Calculated properties

formula  symmetry  system  method  remark  result  experimental value
Mg2Al  P21/m  -  DFT-HSE06  -  energy of formation 0.03 eV/atom  -
tetragonal Zr₄PtGa  #97  -  DFT-r2SCAN  -  density of states within about 0.2 eV of the Fermi level 0.970 states/eV per atom  -
Bi2Te3O10  C2/c  -  SCAN  -  calculated smallest direct gap 3.027 eV  -
Ca2Au6In  Fm-3m  -  PET-MAD-S 1.6 (machine-learned potential)  without LO-TO splitting  top optical phonon 189 cm-1  -
chalcopyrite copper aluminum selenide  #122  (100) in-plane biaxial strain of +1.5%  DFT-PBEsol  -  hole mass (harmonic mean over directions) 0.328 m_e; energy relative to the unstrained cell 2.405 meV/atom; mean in-plane stress, positive in tension 1.217 GPa  -
UO2H2  R-3m  -  SevenNet-l3i5+D3(BJ) (machine-learned potential)  -  bulk modulus 35 GPa  -
triclinic C₁₂H₁₂F₄CuN₂  #2  -  r2SCAN+D3(BJ)  -  energy of formation -0.43 eV/atom  -
trigonal NaSrRhF₆  #149  (0001) in-plane biaxial strain of +1.6%  DFT-PBEsol  doubtful  mean electron mass 4.60 m_e  -
ScZrNi4Al2  P-6m2  -  DFT-PBEsol  -  lowest optical phonon at the zone centre (negative if imaginary) 115.5 cm⁻¹  -
corundum-type gallium sesquioxide  -  (101̄0) in-plane biaxial strain of -1.2%  DFT-HSE06  -  calculated band gap 4.75 eV  unstrained Ga2O3 (α, corundum, R-3c): band gap 5.1 eV
tetragonal MgTlAlTe₄  #82  -  PET-OMAD-S (machine-learned potential)  -  lowest optical phonon at the zone centre (negative if imaginary) 45.43 cm⁻¹  -
orthorhombic TiNbMoCo  #44  -  PBEsol+SOC  -  calculated band gap 0.00 eV  -
tetragonal YScZr₆Cu₄  #107  -  DFT-r2SCAN  -  lattice constant a 4.576 Å; lattice constant c 22.79 Å; density 6.511 g/cm³; mean distance to the nearest neighbour 2.855 Å  -
monoclinic Ga₅Al₃Sb₆As₂  #8  -  B1WC  -  calculated smallest direct gap 1.158 eV  -
cubic V (vanadium metal)  #229  +2% equibiaxial strain in (111), other strain components zero  DFT-HSE06  -  density of states within about 0.2 eV of the Fermi level 1.345 states/eV per atom; mean Fermi velocity 5.093 10⁵ m/s; energy relative to the unstrained cell 12.64 meV/atom; mean in-plane stress, positive in tension 7.481 GPa  -
monoclinic Rh₂Co  #12  -  BEEF-vdW  -  volume 13.4 Å³/atom  -
tetragonal La₃Pd₂  #139  -  DFT-PBEsol  -  volume 25.3 Å³/atom  -
hexagonal Mn₆Ge₂P  #189  treated as non-magnetic  DFT (LDA)  -  density of states within about 0.2 eV of the Fermi level 1.404 states/eV per atom  -
tetragonal CdTa₂Mo  #123  in the CdZr₂Mo lattice  DFT (LDA)  -  density of states within about 0.2 eV of the Fermi level 0.470 states/eV per atom  -
hexagonal ScNi₃Ga₂  #194  -3% axial strain along [0001] at fixed cross-section  HISS+SOC  -  density of states within about 0.4 eV of the Fermi level 0.299 states/eV per atom  -
monoclinic C₄Cl₆Ge₂O₄Ru  #14  pressurized to 4 GPa  HSE06+D3  -  calculated band gap 4.30 eV  -
tetragonal TaW₂Mo₁₃  #123  -  PET-MAD-S 1.6 (machine-learned potential)  -  volume 15.9 Å³/atom  -
trigonal YScCu₂O₄  #164  -  DFT-PBEsol  -  volume 13.9 Å³/atom  -
tetragonal ZrTa₂Fe₃  #123  -  DFT-PBEsol  -  lattice constant a 3.042 Å; lattice constant c 9.317 Å; density 11.96 g/cm³; mean distance to the nearest neighbour 2.613 Å; shortest distance from Fe to its first shell of neighbours 2.572 Å; longest distance from Fe to its first shell of neighbours 3.042 Å  -
D03 Mn₃Ga  -  pressurized to 3 GPa  DFT-r2SCAN  doubtful: the cell isn't fully relaxed  density of states within about 0.2 eV of the Fermi level 0.740 states/eV per atom; mean Fermi velocity 2.520 10⁵ m/s; spin polarisation near the Fermi level -14.51 %; largest spin moment on one atom 3.667 μB  Mn3Ga (I4/mmm) at ambient pressure: ordered moment 3 μB (powder, for Mn, neutron diffraction)
SnH3BCl5NSi  P21/m  -  MACE-MPA-0+D3(BJ) (machine-learned potential)  -  shear modulus (Hill average) 4.69 GPa; Young's modulus (Hill average) 12.07 GPa; Poisson's ratio (Hill average) 0.286  -
t-tellurium  -  -  DFT (LDA)  -  lowest optical phonon at the zone centre (negative if imaginary) 81.36 cm⁻¹  -
L12 NbIr₃  -  -  DFT-HSE06  -  calculated band gap 0.00 eV  -
AsTe  Fm-3m  +1.2% shear strain between [001] and [110]  DFT (LDA)  doubtful: the k-mesh, or the interpolation on it, may be too coarse  energy relative to the unstrained cell 0.031 meV/atom; shear stress 0.063 GPa  -
rhombohedral ZnRhF₆  #148  -  DFT (LDA)  -  density of states within about 0.4 eV of the Fermi level 0.655 states/eV per atom; spin polarisation near the Fermi level -47.39 %; largest spin moment on one atom 0.627 μB  -
Li2BeSnSe4  I-4  at 0.5 GPa  SG4  -  mean electron mass 0.29 m_e  -
Ba2SnTiO6  P4/mmm  started as Pmm2  DFT-r2SCAN  -  volume 13.5 Å³/atom  -